Calculated properties

| crystal | symmetry | system | functional | remark | result | experimental value |
|---|---|---|---|---|---|---|
| (11-20)-oriented Ru3Ir2Ni surface | P3m1, #156 | 8.1 Å slab | DFT-PBEsol | - | density of states N(E) averaged over approximately E_F ± 0.2 eV 1.462 states/eV per atom | - |
| Ti8C3N5 | P-1, #2 | neutral antisite N on the C sublattice (site 2 of 2), 32-atom supercell, elemental reference states | DFT-PBEsol | - | formation energy -1.9 eV | - |
| Ba3In2O6 | I4/mmm | Lu substituting for Ba (8-fold site), 1 in 9 | DFT-r2SCAN | - | substitution energy E_sub -1.1 eV | - |
| PdNiSn | P21/m | - | BEEF-vdW | - | density of states N(E) averaged over approximately E_F ± 0.4 eV 0.404 states/eV per atom | - |
| (100)-oriented TiPt5 surface | Cmmm, #65 | 5.8 Å slab | r2SCAN+SOC | - | γ_surf 2.3 J m-2 | - |
| MgRh2Si | Fm-3m, #225 | neutral Rh-site vacancy, 32 atoms/cell | OFR2 | - | density of states N(E) averaged over approximately E_F ± 0.4 eV 0.306 states/eV per atom | - |
| cesium hexafluoroosmate(V) | R-3m, #166 | - | AM05 | - | cell volume per atom 20 Å³/atom | - |
| (11-20)-oriented PtAgCu5Al surface | R3m, #160 | 8.3 Å slab | DFT-r2SCAN | - | nearest-neighbor distance averaged over all atoms 2.485 Å; separation of the film's two opposite outermost atomic planes 6.713 Å; shortest interatomic distance 2.414 Å | - |
| Cs2PbCl6 | P-3 | neutral Cl vacancy, 27-atom cell | PBEsol+D3 | doubtful: the moment doesn't fit the electron count, so bands are partly filled on this k-mesh | M_tot per cell 0.758 μ_B; largest single-site spin moment (m_max) 0.151 μ_B | - |
| Hf3Zr3AuSb2 | P31m, #157 | - | MS0 | - | density of states N(E) averaged over approximately E_F ± 0.4 eV 0.623 states/eV per atom | - |
| wurtzite-derived magnesium germanium nitride | - | vanadium dopant on a Ge site, substituted fraction x = 1/8 | DFT-r2SCAN | - | M_tot per cell 1 μ_B; largest single-site spin moment (m_max) 0.805 μ_B | - |
| Cr2AgS4 | I4_1/amd, #141 | neutral antisite S on the Cr sublattice, 28-atom supercell, elemental reference states | DFT-r2SCAN | - | formation energy 3.9 eV | - |
| AuSn3Sb | P1, #1 | neutral Sn interstitial, 30-atom supercell, elemental reference states | DFT-PBEsol | - | formation energy 1.3 eV | - |
| V4MnIr5 | P4/mmm, #123 | - | DFT-r2SCAN | - | density of states N(E) averaged over approximately E_F ± 0.4 eV 0.859 states/eV per atom; spin polarization ratio near the Fermi energy 5.10 % | - |
| Ca3SiO | Imma, #74 | - | PBEsol+D3 | - | cell volume per atom 20 Å³/atom | Ca3SiO (Pnma): volume 20.98 Å³/atom (diffraction) |
| CuInTe2 | I-42d | W substituting for In, 1 in 8 | DFT-PBEsol | - | calculated gap between the highest occupied and lowest unoccupied levels 0.000 eV | - |
| (001)-oriented Y2SnTe4 surface | C2/m, #12 | 6.8 Å slab | r2SCAN+D3(BJ)-ATM | - | E_vac − E_F 5.5 eV | - |
| HfP2S6 | Fdd2, #43 | Si dopant on a P site, substituted fraction x = 1/8 | DFT-PBEsol | - | calculated largest energy gap near the Fermi level 2.193 eV; calculated gap between the highest occupied and lowest unoccupied levels 0.000 eV | - |
| In2AlP2Sb | Cm | - | DFT-PBEsol | doubtful: it relaxed to a cell whose proportions differ from the given one's by over 8% | cell volume per atom 26 Å³/atom | - |
| copper(I) tetracyanoborate | P-43m, #215 | Cd dopant on a B site, substituted fraction x = 1/4 | DFT-r2SCAN | - | M_tot per cell 1 μ_B; largest single-site spin moment (m_max) 0.214 μ_B | - |
| VSn3S6Se2 | P2/m, #10 | Ga dopant on a Sn site (site 2 of 3), substituted fraction x = 1/6 | HSE06+D3(BJ) | - | density of states N(E) averaged over approximately E_F ± 0.4 eV 0.202 states/eV per atom; spin polarization ratio near the Fermi energy 37.46 %; M_tot per cell 1.303 μ_B; largest single-site spin moment (m_max) 1.161 μ_B | - |
| Ti3VMn4 | P4/mmm, #123 | - | DFT-HSE06 | doubtful: the average over energy may be far from the value at the Fermi level itself, and can even change the other way | density of states N(E) averaged over approximately E_F ± 0.4 eV 0.806 states/eV per atom | - |
| Ru7CuAl6 | P4/mmm, #123 | Cd dopant on an Al site (site 1 of 3), 8.33% Cd substitution | PBEsol+DMFT | - | largest long-lived d-shell local moment in the paramagnetic state 0.306 μ_B; maximum instantaneous local moment of a d shell 1.512 μ_B | - |
| (110)-oriented Hf5Pd3 surface | P4/mmm, #123 | 9.1 Å slab | DFT-r2SCAN | - | γ_surf 1.8 J m-2 | - |